{"compound": "CsLi3O2", "space_group": "P-3m1, trigonal", "method": "DFT-PBE", "lowest q = 0 optical phonon frequency ν_opt (minus sign if imaginary) [cm⁻¹]": -46.44}
{"compound": "zinc-blende GaAs", "space_group": "F-43m", "method": "DFT-PBEsol", "E_f [eV per atom]": -0.31, "experiment": "formation enthalpy = -0.369 eV/atom (298 K)"}
{"compound": "PbHgSe2", "space_group": "P3m1, trigonal", "method": "DFT-PBEsol", "volume per atom [Å3/atom]": 33.2}
{"compound": "Hf4Co7Ge6", "space_group": "Im-3m, cubic", "method": "WC", "remark": "doubtful: the average over energy may be far from the value at the Fermi level itself, and can even change the other way", "average DOS within approximately ±0.4 eV of the Fermi level [states/eV per atom]": 0.451}
{"compound": "tetragonal SrHfO3", "space_group": "I4/mcm", "method": "DFT-r2SCAN", "energy per atom referenced to the Cmcm structure [meV/atom]": 0.93}
{"compound": "Ni4SiGeO8", "space_group": "F-43m, cubic", "method": "DFT-PBE", "m_e* [m₀]": 0.81}
{"compound": "orthorhombic SiSe2", "space_group": "Ibam, orthorhombic", "method": "PBE+D3(BJ)", "theoretical band gap E_g [eV]": 1.48, "experiment": "SiSe2 (phase not stated): band gap = 2.4 eV"}
{"compound": "ReAsF", "space_group": "P-6m2, hexagonal", "method": "rev-vdW-DF2", "volume per atom [Å3/atom]": 14.9}
{"compound": "orthorhombic perovskite BaTiO3", "system": "biaxially strained by -2.4% in the (001) plane", "method": "DFT (LDA)", "m_e* [m₀]": 0.63, "experiment": "unstrained BaTiO3 (phase not stated): electron mass = 10 m_e (smallest effective mass, slightly oxygen-deficient)"}
{"compound": "Li2RbBiI6", "space_group": "Fm-3m, cubic", "method": "SevenNet-0 (machine-learned potential)", "E_f [eV per atom]": -0.76}
{"compound": "AlGaO3", "space_group": "R3c", "system": "+2% biaxial strain in the (11-20) plane, other dimensions held", "method": "DFT-PBEsol", "mean NN distance [Å]": 1.906, "minimum distance from Ga to its nearest neighbors [Å]": 1.929, "maximum distance from Ga to its first-shell neighbors [Å]": 2.134}
{"compound": "TaW4GeSi9", "space_group": "I4mm, tetragonal", "system": "biaxially strained by -0.5% in the (001) plane", "method": "PET-OMAD-S (machine-learned potential)", "volume per atom [Å3/atom]": 13.6}
{"compound": "Hf2GeSiO8", "space_group": "I-4", "system": "+1.5% uniaxial strain along [100]", "method": "DFT-PBEsol", "remark": "doubtful", "m_e* [m₀]": 1.21}
{"compound": "NbSnS4", "space_group": "P2/m", "method": "PBE+rVV10L", "theoretical band gap E_g [eV]": 0.00}
{"compound": "BiSbSeTe2", "system": "free-standing 2D crystal", "method": "optB86b-vdW", "remark": "doubtful", "electron affinity (EA) [eV]": 4.66}
{"compound": "Ag5PS4Cl2", "space_group": "Amm2", "system": "+1% uniaxial strain along [001]", "method": "PET-OMAD-S (machine-learned potential)", "volume per atom [Å3/atom]": 20.6, "experiment": "unstrained Ag5PS4Cl2 (Amm2): volume = 21.53 Å³/atom (diffraction)"}
{"compound": "MnSnN2", "space_group": "P3m1, trigonal", "method": "WC", "remark": "doubtful: it includes the strain energy of another functional's geometry", "E_f [eV per atom]": 0.12}
{"compound": "In3AlO6", "space_group": "R3, rhombohedral", "method": "MACE-MPA-0 (machine-learned potential)", "Hill-averaged shear modulus G_H [GPa]": 75.54, "Hill-averaged Young's modulus [GPa]": 196.6, "elastic modulus C11 [GPa]": 295.7, "elastic modulus C12 [GPa]": 138.8, "elastic modulus C13 [GPa]": 100.5, "elastic modulus C33 [GPa]": 234.3}
{"compound": "TiSiO4", "space_group": "Cmmm, orthorhombic", "system": "biaxially strained by +1.6% in the (010) plane", "method": "rigid-ion Morse (force field)", "strain-induced change in total energy [meV/atom]": 9.397, "half-trace of the in-plane stress tensor (compression negative) [GPa]": 9.744}
{"compound": "Pb2STe", "space_group": "P3m1, trigonal", "method": "DFT-HSE06", "theoretical band gap E_g [eV]": 1.50}
{"compound": "FeCoB2", "space_group": "P21/m", "system": "+1.5% uniaxial strain along [001]", "method": "DFT-PBE", "average DOS within approximately ±0.2 eV of the Fermi level [states/eV per atom]": 0.644, "spin polarization ratio near the Fermi energy [%]": -65.59, "maximum local spin moment [μ_B]": 1.082}
{"compound": "Ga2AlN3", "space_group": "Cm, monoclinic", "system": "biaxially strained by -0.75% in the (001) plane", "method": "HSE06@PBE", "theoretical minimum direct band gap [eV]": 3.958, "experiment": "Ga2AlN3 (alloy, P63mc): band gap = 4.09 eV (film, photoluminescence peak)"}
{"compound": "CSi9", "space_group": "I-4, tetragonal", "method": "DFT-PBEsol", "remark": "doubtful", "static ε_r": 14.9}
{"compound": "Ge3C", "space_group": "P3m1", "method": "GFN1-xTB (tight binding)", "elastic modulus C44 [GPa]": 36.55}
{"compound": "Pd6Ge2Si", "space_group": "P-62c, hexagonal", "method": "DFT-PBE", "E_f [eV per atom]": -0.57}
{"compound": "YMgBiSb", "space_group": "P4/nmm, tetragonal", "method": "PET-OMat-S (machine-learned potential)", "volume per atom [Å3/atom]": 27.1}
{"compound": "CdZnTe2", "space_group": "P3m1, trigonal", "method": "PBE+D3(BJ)", "E_f [eV per atom]": -0.35}
{"compound": "GdBiFe2O6", "space_group": "Pmc21", "method": "PBE+U", "E_f [eV per atom]": -2.25}
{"compound": "Li2FeP2S6", "space_group": "P312, trigonal", "system": "biaxially strained by +0.5% in the (0001) plane", "method": "MACE-MPA-0 (machine-learned potential)", "volume per atom [Å3/atom]": 19.3}
{"compound": "MoFeP", "space_group": "Pnma, orthorhombic", "method": "DFT-PBE", "cell length a [Å]": 5.897, "unit-cell parameter b [Å]": 3.668, "unit-cell edge length c [Å]": 6.719}
{"compound": "W2CoSi", "space_group": "F-43m, cubic", "method": "DFT-r2SCAN", "average DOS within approximately ±0.2 eV of the Fermi level [states/eV per atom]": 0.390, "avg. Fermi velocity v_F [10⁵ m/s]": 4.373, "spin polarization ratio near the Fermi energy [%]": 64.57, "maximum local spin moment [μ_B]": 1.199}
{"compound": "TiSi3O8", "space_group": "R3m, rhombohedral", "system": "-1.5% [1-100] uniaxial strain", "method": "rigid-ion Morse (force field)", "volume per atom [Å3/atom]": 17.4}